Computed values

Cu3Mg(OH)6Cl2 (P-3m1) by rVV10 => longitudinal sound speed c_l 5.03 km/s, speed of sound (shear) 2.80 km/s, Debye temperature (Θ_D) 413 K
cubic RbBH4 (F-43m) by revPBE+D3 => heat of formation -0.40 eV atom⁻¹ [experimental value: RbBH4 (Fm-3m): formation enthalpy = -59 kcal/mol]
scheelite-type calcium molybdenum oxide (I41/a, No. 88) by PBE => polycrystalline shear modulus G 33.8 GPa, isotropic modulus of elasticity E 87.8 GPa, isotropic transverse contraction ratio 0.298, elastic modulus C11 129 GPa, elastic modulus C12 51.9 GPa, elastic modulus C13 46.0 GPa [experimental value: shear modulus = 40 GPa, Young's modulus = 103 GPa, Poisson's ratio = 0.29, C11 = 144 GPa (powellite, single crystal, 298 K), C12 = 66 GPa (tetragonal 4/m, single crystal), C13 = 44.8 GPa (single crystal, 293 K)]
B2 ScIr (Pm-3m) by revTPSS => heat of formation -0.97 eV atom⁻¹ [experimental value: formation enthalpy = -180 kJ/mol (give or take 0.031, by direct synthesis calorimetry)]
eta-TiNi3 by BLYP => incompressibility 171 GPa
EuAuSb (P63/mmc, No. 194) by PBEsol => Eu spin moment 6.82 μB
rock-salt LiCl (Fm-3m) by PBEsol => highest Γ-point phonon frequency including LO-TO splitting 400 1/cm, ω_LO(q → 0) 400 1/cm [experimental value: zone-centre LO phonon = 398 cm⁻¹ (NaCl type, infrared reflectivity oscillator fit)]
spinel tritin tetranitride (Fd-3m, No. 227) by PBEsol, at 300 K with vibrations, on the crystal relaxed again in that => volume 13.3 Å^3/atom